Computed values

PBEsol predicts that CdCoO₂ (P4̄m2) (remark: not the ground state) has a V/N of 13.4 Å3/atom.
PET-MAD-S 1.6 (machine-learned potential) predicts that Al₂TaNbO₈ (Cm) (biaxially strained by +1.2% in the (001) plane) has a V/N of 12.0 Å3/atom.
PBE predicts that Fe₂Co₂PdPtMnNi (R3m) (at 6 GPa) has a V/N of 12.6 Å3/atom.
r2SCAN gives WTi₄C₅ (R3̄m) a V/N of 10.2 Å3/atom.
PET-OMat-S (machine-learned potential) gives ordered GeSe₀.₅Te₀.₅ (R3̄m) a V/N of 24.9 Å3/atom.
r2SCAN predicts that Pb3SeTe2 (P-3m1) has a V/N of 33.0 Å3/atom.
PBEsol predicts that tetragonal Cu₂S (-1% uniaxial deformation along [110]) has a V/N of 14.1 Å3/atom. As measured, unstrained Cu2S (P43212) has a volume of 15.02 Å³/atom (diffraction).
PET-OMAD-S (machine-learned potential) gives Nb₂CN (Cmmm) (ordered, space group P4/mmm) a V/N of 10.7 Å3/atom.
r2SCAN predicts that LiLaTi2O6 (I-42m) (at 9 GPa) has a V/N of 10.8 Å3/atom.
PBE gives TiSi (Cmmm) a V/N of 14.6 Å3/atom.
GFN1-xTB (tight binding) gives ordered MoS₀.₅Se₁.₅ (P3m1) (+3.6% uniaxial deformation along [0001]) (remark: doubtful: it relaxed to a cell whose proportions differ from the given one's by over 8%) a V/N of 20.3 Å3/atom.
PET-MAD-S 1.6 (machine-learned potential) predicts that double perovskite MgLa₂TiO₆ (biaxially strained by -1.5% in the (001) plane) has a V/N of 11.9 Å3/atom. When unstrained MgLa2TiO6 (P21/c) is measured, the volume is 12.10 Å³/atom (diffraction).